CsAgPSe₃ (space group P2₁/c, monoclinic) by HSE -> calculated max. energy gap near EF 2.481 eV, calculated HOMO-LUMO gap 2.481 eV [observed: band gap = 2.55 eV (powder, 295 K, diffuse reflectance)]
BaIr₂PdGa₄ (space group R-3m, rhombohedral) by GGA-PBEsol -> elastic constant C33 116.6 GPa, elastic constant C44 45.29 GPa, Poisson's ratio (Voigt–Reuss–Hill average) 0.287, vL (polycrystal) 3.959 km s⁻¹, vt (polycrystal) 2.165 km s⁻¹, ΘD (elastic) 271.5 K
PdSnSe₃ (space group C2/m, monoclinic), gallium incorporated on the palladium sublattice, on 1 of 6 sublattice sites by GGA-PBEsol (remark: doubtful) -> net spin magnetization integrated over the cell 0.215 μ_B, largest on-site spin moment 0.073 μ_B
kyanite (Al₂SiO₅), indium incorporated on the aluminum sublattice (site 2 of 4), on 1 of 8 sublattice sites by HSE -> lattice constant a 5.660 Å, cell parameter along the b axis 7.210 Å, c-axis lattice parameter 7.946 Å, average bond length at the dopant site (6 nearest neighbors) 2.107 Å, relative variation of the volume per atom 4.044 %
TaNb₂WCo₈ (space group P3m1, trigonal), hafnium incorporated on the niobium sublattice (next to 12 Co, 1 Nb and 3 W), on 1 of 6 sublattice sites by HSE -> near-Fermi-level density of states (DOS, window half-width ≈ 0.4 eV) 0.785 states/eV per atom
Sc₄CoPd₂Zn (space group R-3m, rhombohedral), neutral missing palladium atom, 32-atom host supercell by LDA -> near-Fermi-level density of states (DOS, window half-width ≈ 0.4 eV) 0.717 states/eV per atom
V₄AlC₂ (space group Cmcm, orthorhombic), selenium incorporated on the carbon sublattice, on 1 of 12 sublattice sites by r²SCAN -> near-Fermi-level density of states (DOS, window half-width ≈ 0.4 eV) 0.633 states/eV per atom
SrCo₂Sb₂ (space group I4/mmm, tetragonal) by GGA-PBEsol -> elastic constant C13 56.29 GPa, elastic constant C33 109.5 GPa, elastic constant C44 39.33 GPa, largest on-site spin moment 0.776 μ_B, Poisson's ratio (Voigt–Reuss–Hill average) 0.286, vL (polycrystal) 4.245 km s⁻¹
VPd, (001) film, about 12 Å thick, with Co for the outermost Pd by vdW-DF-cx -> vacuum work function 4.23 eV
tetragonal perovskite SrRuO₃ (space group I4/mcm, tetragonal), zirconium incorporated on the strontium sublattice, on 1 of 8 sublattice sites by HSE -> near-Fermi-level density of states (DOS, window half-width ≈ 0.4 eV) 0.087 states/eV per atom, spin polarisation in the vicinity of the Fermi level -99.95 %, net spin magnetization integrated over the cell 14 μ_B, largest on-site spin moment 1.145 μ_B
Ga₅N₂P₂Sb (space group Cm, monoclinic), neutral gallium-on-nitrogen antisite (1-fold site), 30-atom host supercell by r²SCAN (remark: doubtful: a label or description may not fit the structure that was computed) -> near-Fermi-level density of states (DOS, window half-width ≈ 0.4 eV) 0.126 states/eV per atom
PdCuSn₄ (space group Fmmm, orthorhombic) by GGA-PBEsol -> near-Fermi-level density of states (DOS, window half-width ≈ 0.4 eV) 0.419 states/eV per atom
Ti₂W₄CN₅ (space group P3m1, trigonal), neutral missing titanium atom (next to 6 N), relative to the pure elements, supercell of 48 atoms by r2SCAN+SOC (remark: doubtful: it includes the strain energy of another functional's geometry) -> defect formation energy 2.95 eV
CdZnSeTe (space group Cc, monoclinic), (010)-oriented surface, t_film = 8.6 Å by GGA-PBEsol -> electron affinity 3.89 eV
Zr₂PdSe₆ (space group C2/m, monoclinic), (001)-oriented surface, t_film = 10.1 Å by GGA-PBEsol -> vacuum work function 5.98 eV
Ru₃Pt₅ (space group P4/mmm, tetragonal) by LDA -> near-Fermi-level density of states (DOS, window half-width ≈ 0.2 eV) 1.340 states/eV per atom
La₂ZnVO₆ (space group R-3, rhombohedral), (11-20)-oriented surface, t_film = 5.6 Å by GGA-PBEsol (remark: doubtful: the result may have an error that comes from the set-up or the analysis) -> largest on-site spin moment 0.703 μ_B
Sn₃Si₄Ge₇ (space group R3, rhombohedral) by r²SCAN -> lattice constant a 10.81 Å, c-axis lattice parameter 10.02 Å
Cu₈Se (space group I4/mmm, tetragonal), (100)-oriented surface, t_film = 7.8 Å by r²SCAN -> average nearest-neighbor distance 2.422 Å, slab thickness d between the centres of the outermost atoms 7.836 Å, minimum interatomic distance 2.381 Å
KHfS₂ (space group R-3m, rhombohedral) by PET-MAD-S 1.6 (machine-learned potential) -> mean atomic volume 21.9 Å³ per atom
Ti₂Co (space group Fd-3m, cubic), bismuth incorporated on the titanium sublattice (6-fold site), on 1 of 16 sublattice sites by GGA-PBEsol -> near-Fermi-level density of states (DOS, window half-width ≈ 0.4 eV) 1.128 states/eV per atom
cubic PdSe₂, nickel incorporated on the palladium sublattice, on 1 of 8 sublattice sites by GGA-PBEsol -> near-Fermi-level density of states (DOS, window half-width ≈ 0.4 eV) 0.581 states/eV per atom
Y2AuIn8 (space group Cmmm), neutral Au-on-Y antisite, 33-atom cell, from the pure elements by r²SCAN -> defect formation energy 2.05 eV
TiMoAl₄ (space group Imma, orthorhombic), (110)-oriented surface, t_film = 8.2 Å by LDA -> magnetic moment per atom 0.00 μ_B/atom
IrCuZn₆ (space group Pmm2, orthorhombic), neutral missing copper atom, relative to the pure elements, supercell of 32 atoms by GGA-PBEsol -> defect formation energy 0.62 eV
Hf₆Zr₂N (space group Fm-3m, cubic) by r2SCAN+SOC -> near-Fermi-level density of states (DOS, window half-width ≈ 0.4 eV) 0.996 states/eV per atom
ScFe4Ga (space group F-43m), Co substituting for Fe, 1 in 16 by SevenNet-0 (machine-learned potential) -> substitutional energy -0.09 eV
LiNbTe₂ (space group P6₃/mmc, hexagonal), vanadium incorporated on the niobium sublattice, on 1 of 8 sublattice sites by HSE -> calculated max. energy gap near EF 0.643 eV, calculated HOMO-LUMO gap 0.643 eV
In₃P₂Sb (space group Cm, monoclinic) by r2SCAN0 (remark: doubtful) -> calculated max. energy gap near EF 1.082 eV, calculated HOMO-LUMO gap 1.082 eV
Pt₂PdNi₃ (space group P3m1, trigonal) by GGA-PBEsol -> magnetic moment per atom 0.49 μ_B/atom
Pd₃Nb₆S₁₆Br₂ (space group P1, triclinic), mid pair by PET-OMat-S (machine-learned potential) (remark: doubtful: it includes the strain energy of another functional's geometry) -> pair interaction energy (negative = attractive) -0.105 eV
half-Heusler HoPdBi by PET-OMat-S (machine-learned potential) -> formation enthalpy -0.90 eV atom⁻¹